Computed values

## GaB5N4P2 in P-6m2
rev-vdW-DF2 results
orientationally averaged effective hole mass (harmonic average): 0.542 m_e

## Al2ZnO4 spinel in Fd-3m
WC results
computed energy gap: 3.97 eV

## Tl6ScCa in P4/mmm
TPSS results
electronic DOS in a window of about ±0.2 eV centered on the Fermi energy: 0.668 states/eV per atom

## PNO2F6 in C2/m, at 1 GPa
G0W0+BSE results
binding energy E_bind of the lowest momentum-direct exciton: 3.175 eV
optical gap (lowest bright exciton): 7.607 eV
real part of the complex refractive index at 589 nm with excitonic effects: 1.386

## MoNbSe4 in Cmm2
rev-vdW-DF2 results
ΔEf: -0.77 eV per atom

## Ga3PtY4 in Imm2
PBEsol results
average volume per atom: 22.7 Å³ per atom

## ordered In0.8Al0.2P0.8As0.2 in R3m
SG4 results
ΔEf: -0.19 eV per atom

## LaSiTe3 in P-31m
MACE-MPA-0+D3(BJ) (machine-learned potential) results
average volume per atom: 34.3 Å³ per atom

## wurtzite ZnPo, +3% (0001) biaxial strain
r²SCAN results
average volume per atom: 33.1 Å³ per atom
experiment: unstrained ZnPo (F-43m): volume = 31.39 Å³/atom (diffraction)

## MnCrP2 in P63/mmc
HSE06 results
magnetization M: 1.75 μB per atom

## CoTaTi in Fmmm, +4.5% (010) biaxial strain
r²SCAN results
electronic DOS in a window of about ±0.2 eV centered on the Fermi energy: 1.139 states/eV per atom
E_strained − E_unstrained: 40.51 meV per atom
average in-plane stress (σxx + σyy)/2 (tensile > 0): 9.541 GPa

## InSc3O6 in R3, same cell size and shape as Sc3VO6
evGW0@r2SCAN results
computed energy gap: 6.42 eV